[DFT-LDA] Al2Se3 (P61), at 2 GPa: calculated band gap = 2.0 eV [expt.: Al2Se3 (wurtzite, P63mc) at ambient pressure: band gap 3.1 eV (298 K)]
[r2SCAN+rVV10] Sr2HfRuO6 (P4/mmm): calculated band gap = 0.0 eV
[PW91] In3La (#221): calculated band gap = 0.0 eV [expt.: band gap 0 eV (a metal, no gap)]
[PW91] ReTaTe4 (#187): calculated band gap = 0.0 eV
[GW (G0W0@PBE)] WSSe (#164), +1.5% uniaxial strain along [11-20], other dimensions held: calculated band gap = 1.1 eV [expt.: WSSe (P3m1): optical gap 1.9 eV (film, 1 layer, 0 K, photoluminescence)]
[r²SCAN] Sn2VHfS8 (#12), on the lattice of TiVSn2S8: calculated band gap = 0.0 eV
[HSE] Pb3SiO (Pm-3m): calculated band gap = 0.0 eV
[GGA-PBE] ordered Sc0.8In0.2N (#166), -3% biaxial strain in the (0001) plane, other dimensions held: calculated band gap = 0.3 eV
[r²SCAN] TiZrSrBaO6 (#84): calculated band gap = 3.0 eV
[HSE06@PBE] InAlN2 (Cm): calculated band gap = 2.3 eV [expt.: Al0.5In0.5N (alloy, wurtzite, P63mc): optical gap 2.56 eV (film, sputtered on sapphire, degenerate n-type 10^20-10^21 cm-3, Burstein-Moss shifted)]
[LAK] Hf2TiNbN4 (Pmmm): calculated band gap = 0.0 eV
[HSE] ZrAl2BaO6 (#155), at 6 GPa: calculated band gap = 4.6 eV
[PBEsol+D3(BJ)] CdPTe3 (#12): calculated band gap = 0.3 eV
[HSE] ordered Zr0.5Ti0.5N (#187): calculated band gap = 0.0 eV
[GGA-PBEsol] HfZrO4 (Pmmn), +0.8% uniaxial strain along [100]: calculated band gap = 4.1 eV
[rev-vdW-DF2] In2Al2P3Sb (Cmm2), P2 order: calculated band gap = 0.3 eV
[GGA-PBE] NbTl6AsSe8 (#215), -3% biaxial strain in the (001) plane: calculated band gap = 0.5 eV
[GGA-PBEsol] double perovskite MoCoBa2O6, at 10 GPa: calculated band gap = 0.0 eV
[HSE06@PBE] HfZrS4, sheet, +1.2% uniaxial strain along a shortest lattice vector: calculated band gap = 2.2 eV
[PBEsol+D3] antifluorite Li2Te: calculated band gap = 2.9 eV
[GGA-PBEsol] Co4LuP2 (#136): calculated band gap = 0.0 eV
[GGA-PBEsol] paraelectric NbLiO3 (#167): calculated band gap = 2.6 eV [expt.: NbLiO3 (trigonal, R3c): band gap 4.2 eV (single crystal)]
[HSE] BaAl2TiO6 (P4/mmm): calculated band gap = 1.3 eV
[GGA-PBEsol] MoZrN2 (#187), +1.5% biaxial strain in the (0001) plane: calculated band gap = 0.0 eV
[PBE0@PBE] Zn2CdSeTe2 (#8), -2.4% biaxial strain in the (010) plane: calculated band gap = 2.3 eV
[GGA-PBEsol] Ti2VTa2C5 (R-3m), -1.5% biaxial strain in the (0001) plane: calculated band gap = 0.0 eV
[optB88-vdW] ordered Sn0.5Si0.125Ge0.375 (#8), +3% biaxial strain in the (001) plane, other dimensions held: calculated band gap = 0.0 eV
[PBE+D3(BJ)] Cd6S5Se (P3m1): calculated band gap = 0.7 eV
[HSE06@PBE] RbSbF6 (#148): calculated band gap = 7.8 eV
[GGA-PBEsol] W4S5Se3 (Pm), Pm order with 35% unlike pairs: calculated band gap = 0.8 eV
[PBE0] Ga3SbAs2 (P3m1): calculated band gap = 1.2 eV
[HSE] NaPS3 (#12): calculated band gap = 3.0 eV